DFT (PBEsol) run on rocksalt AlAs (space group Fm-3m) finished: lattice constant a = 5.252 Å, density = 4.672 g/cm³, mean distance to the nearest neighbour = 2.626 Å, shortest distance between two atoms = 2.626 Å; vs measured: AlAs (zincblende, F-43m): density 3.7 g/cm³ (298 K)
PBE+D3(BJ) run on ordered Sn0.5Ge0.5Se2 (space group P-3m1) finished: lattice constant a = 3.730 Å, lattice constant c = 11.75 Å
DFT (PBE) run on AsGa6P5 (space group Cm) finished: lattice constant a = 13.16 Å, lattice constant b = 3.918 Å, lattice constant c = 11.12 Å
DFT (r2SCAN) run on InN6Sc5 (space group P2/m) finished: lattice constant a = 5.543 Å, lattice constant b = 3.205 Å, lattice constant c = 7.829 Å
DFT (PBE) run on FeO4Ta (space group P21/c) finished: lattice constant a = 5.623 Å, lattice constant b = 4.744 Å, lattice constant c = 5.632 Å
DFT (PBEsol) run on ScInGeSiO7 (space group P1) finished: lattice constant a = 4.832 Å, lattice constant b = 5.443 Å, lattice constant c = 5.448 Å
DFT (PBE) run on MnP-type PdSi (space group Pnma), Ga incorporated on the Si sublattice, 12.5% Ga finished: lattice constant a = 5.684 Å, lattice constant b = 3.404 Å, lattice constant c = 6.265 Å, mean distance from the doped site to its 8 nearest neighbours = 2.650 Å, change in volume per atom = 0.714 %
DFT (PBEsol) run on H3LuO3 (space group P63) finished: lattice constant a = 6.150 Å, lattice constant c = 3.420 Å
rev-vdW-DF2 run on Mo4SSeTe6 (space group Pm) finished: lattice constant a = 5.987 Å, lattice constant b = 3.457 Å, lattice constant c = 13.71 Å
DFT (PBEsol) run on AlB2-type B2Y (space group P6/mmm) finished: lattice constant a = 3.272 Å, lattice constant c = 3.818 Å, density = 5.185 g/cm³, mean distance to the nearest neighbour = 2.155 Å, shortest distance between two atoms = 1.889 Å; vs measured: a = 3.304, c = 3.846 Å (diffraction), density 5.07 g/cm³ (AlB2 type, X-ray density)
DFT (PBEsol) run on BaO3Ta (space group Pm-3m) finished: lattice constant a = 4.080 Å, density = 8.952 g/cm³, mean distance to the nearest neighbour = 2.209 Å, mean distance from Ba to its 12 nearest neighbours = 2.885 Å
DFT (LDA) run on O6Pb2TiZr (space group P4mm), vanadium incorporated on the Ti sublattice, 1 in 4 finished: lattice constant a = 3.964 Å, lattice constant c = 8.259 Å, mean distance from the doped site to its 6 nearest neighbours = 1.951 Å, change in volume per atom = -0.533 %
DFT (r2SCAN) run on ordered NbAs0.25P0.75 (space group C2), O incorporated on the P sublattice (site 2 of 2), 8.33% O finished: lattice constant a = 4.734 Å, lattice constant b = 11.49 Å, lattice constant c = 4.732 Å, mean distance from the doped site to its 6 nearest neighbours = 2.488 Å, change in volume per atom = -1.573 %
DFT (PBE) run on ordered Mg0.5Hg0.5S (space group R3m) finished: lattice constant a = 4.147 Å, lattice constant c = 20.10 Å
DFT (PBEsol) run on Pt2GeSi (space group Pmc21), Fe substituting for Pt (next to 4 Ge, 4 Pt and 2 Si), 1 in 16 finished: lattice constant a = 3.627 Å, lattice constant b = 6.017 Å, lattice constant c = 5.609 Å, mean distance from the doped site to its 10 nearest neighbours = 2.613 Å, change in volume per atom = -1.658 %
DFT (PBEsol) run on AgAl3 (space group C2/m), Cd incorporated on the Ag sublattice, 1 in 9 finished: lattice constant a = 5.026 Å, lattice constant b = 2.889 Å, lattice constant c = 9.206 Å, mean distance from the doped site to its 12 nearest neighbours = 2.884 Å, change in volume per atom = 0.863 %